tetragonal Na2HgSe2 [I4/mmm, No. 139], -0.8% biaxial strain in the (001) plane
functional: PBEsol
strain energy per atom: 0.609 meV atom⁻¹
average in-plane stress (tensile positive): -0.427 GPa

orthorhombic In2BiSbS6 [Pmn21, No. 31], -0.75% biaxial strain in the (100) plane
functional: PBEsol
strain energy per atom: 0.561 meV atom⁻¹
average in-plane stress (tensile positive): -0.521 GPa

orthorhombic YAuSSe [Cmm2, No. 35]
functional: MACE-MPA-0 (machine-learned potential)
wavenumber of the lowest-lying optical phonon at the Brillouin zone centre (negative if imaginary): 32.59 cm⁻¹

stannite Cu2ZnGeSe4 [I-42m, No. 121], +1.8% shear strain between [001] and [100]
functional: r²SCAN
wavenumber of the lowest-lying optical phonon at the Brillouin zone centre (negative if imaginary): 62.66 cm⁻¹

orthorhombic GaAl2As2Sb [Imm2, No. 44], +2.4% biaxial strain in the (010) plane
functional: r²SCAN
lattice parameter a: 4.227 Å
b-axis lattice constant: 12.23 Å
cell length c: 5.967 Å
theoretical density: 4.254 g/cm^3
mean distance to the closest neighbouring atom: 2.509 Å
shortest Al nearest-neighbour distance: 2.479 Å

tetragonal Cu3Al [I4/mmm, No. 139]
functional: HSE12
computed E_gap: 0.00 eV

monoclinic ZnCdSe2 [Cm, No. 8], at 1 GPa
functional: HSE06
computed E_gap: 1.84 eV
measured: ZnCdSe2 (alloy, F-43m) at ambient pressure: band gap 2.1 eV (experimental value quoted from Adachi's 2009 compilation)

orthorhombic Ge4Se3Te [Cmmm, No. 65]
functional: HSE06
cell volume per atom: 23.2 Å^3/atom

hexagonal LuCuSi [P63/mmc, No. 194]
functional: PBEsol
electronic density of states near the Fermi level (within about 0.2 eV): 0.373 states/eV per atom

monoclinic Na2LaInTe4 [P2/m, No. 10]
functional: r²SCAN
directionally averaged hole effective mass (harmonic mean): 0.314 mₑ

monoclinic BAl2N3 [Cc, No. 9], +2% biaxial strain in the (100) plane, other dimensions held
functional: PET-MAD-S 1.6 (machine-learned potential)
strain energy per atom: 12.53 meV atom⁻¹
average in-plane stress (tensile positive): 10.97 GPa

SrAu2Sn2 [P21/m]
functional: PET-OMat-S (machine-learned potential)
VRH shear modulus G: 11.50 GPa
isotropic Young's modulus in the Voigt–Reuss–Hill (VRH) scheme: 32.37 GPa
ν_H: 0.408
polycrystalline P-wave velocity: 2.836 km s⁻¹
polycrystalline transverse sound velocity: 1.120 km s⁻¹
Θ_D (elastic): 127.5 K

orthorhombic LaZn4In [Cmmm, No. 65]
functional: PET-OMAD-S (machine-learned potential)
ΔE_f: -0.30 eV atom⁻¹

rhombohedral TlTaF6 [R-3m, No. 166]
functional: r²SCAN
remark: doubtful: two programs disagree under PBEsol
wavenumber of the lowest-lying optical phonon at the Brillouin zone centre (negative if imaginary): -45.16 cm⁻¹

LaSbS2F2 [Pmn21], +0.75% biaxial strain in the (001) plane
functional: r²SCAN
lattice parameter a: 3.995 Å
b-axis lattice constant: 7.013 Å
cell length c: 8.569 Å
theoretical density: 5.017 g/cm^3
mean distance to the closest neighbouring atom: 2.434 Å
shortest La nearest-neighbour distance: 2.377 Å

TeO2 [P212121]
functional: r²SCAN
bulk modulus B: 28 GPa
measured: TeO2 (tetragonal, P41212): bulk modulus 43.22 GPa (298 K, isothermal, Hill average from single-crystal constants, ultrasonic pulse)